Formula & Case & Theory & Gibbs free energy relative to the stable Pourbaix phases at 1.6 V and pH 7 [eV per atom] & Mole fraction of constituent elements other than O and H leached or evolved as gas at 1.6 V, pH 7 [%] & Pilling–Bedworth ratio for the O-containing solids formed at pH 7 and 1.6 V \\
\hline
orthorhombic perovskite PbBaO$_{3}$ & pH: 7 & a Pourbaix diagram (r2SCAN, with tabulated energies of ions and oxides) & 0.25 & 50 & 0.5 \\